Compound  Space group  Functional  Result  experimental value
wurtzite CdSe  P63mc  PBE+D3  electronic part of the relative permittivity (εel) 7.54  electronic permittivity 6.1 (wurtzite, averaged)
Rb3Sb2Br9  P-3m1, trigonal  B3LYP  unit-cell parameter a 8.187 Å; lattice constant c 9.960 Å  a = 7.939, c = 9.718 Å (diffraction)
half-Heusler TiNiSn  F-43m  r2SCAN+rVV10  elastic modulus C33 254 GPa; elastic modulus C44 74.4 GPa; elastic modulus C66 74.4 GPa  -
zinc-blende gallium(III) phosphide  -  optB88-vdW  formation energy -0.43 eV/atom  formation enthalpy -24.4 kcal/mol, or -0.529 eV/atom (sphalerite, 298 K, dissociation pressure)
Ca2Fe2O5  Pnma  revPBE  isotropic modulus of rigidity 48.1 GPa; effective isotropic Young modulus Y 126 GPa; isotropic Poisson ratio ν 0.312; elastic modulus C11 176 GPa; elastic modulus C12 80.9 GPa; elastic modulus C13 75.8 GPa  -
W2YbLiO8  P2/c, monoclinic  PBE0  Yb spin moment 0.99 μB  -
Na3Sn2ClF6  R-3c  HSE06, corrected for spin-orbit coupling  formation energy -2.44 eV/atom  -
K2Hg(CN)4  Fd-3m  optB86b-vdW  unit-cell parameter a 12.777 Å  a = 12.76 Å (spinel)